{"formula": "magnesium titanate", "sg": "No. 2", "xc": "MACE-MPA-0 (machine-learned potential)", "ΔEf [eV per atom]": -3.04, "lab value": "MgTiO3 (R-3): formation enthalpy -1570 kJ/mol (298 K, Kubaschewski's thermochemical tables)"}
{"formula": "SrY4In5", "sg": "P4/mmm", "xc": "mBEEF", "remark": "doubtful: it includes the strain energy of another functional's geometry", "ΔEf [eV per atom]": -0.61}
{"formula": "Hf3Nb3Pd4Al6", "sg": "No. 38", "xc": "mBEEF", "remark": "doubtful: it includes the strain energy of another functional's geometry", "ΔEf [eV per atom]": -0.47}
{"formula": "HfTa3C2", "sg": "No. 12", "xc": "DFT-LDA", "remark": "doubtful: it includes the strain energy of another functional's geometry", "ΔEf [eV per atom]": -0.61}